Computed values

OFR2 predicts that CsHgAlF₆ (space group No. 149) (remark: doubtful) has a mh* (harmonic average over directions) of 6.887 m_0.
DFT (PBEsol) predicts that Fr₂TeCl₆ (space group No. 225) (+2.4% biaxial strain in the (110) plane) (remark: doubtful) has a mh* (harmonic average over directions) of 2.306 m_0.
DFT (PBEsol) predicts that Rb2BaSiSe4 (space group I-42m) (remark: doubtful) has a mh* (harmonic average over directions) of 1.317 m_0.
DFT (PBEsol) predicts that orthorhombic iron disilicide (at 2 GPa) (remark: doubtful) has a mh* (harmonic average over directions) of 0.254 m_0. Experimentally, FeSi2 (Cmce) at ambient pressure has a hole mass of 0.9 m_e (multi-band fit to Udono's measured conductivity).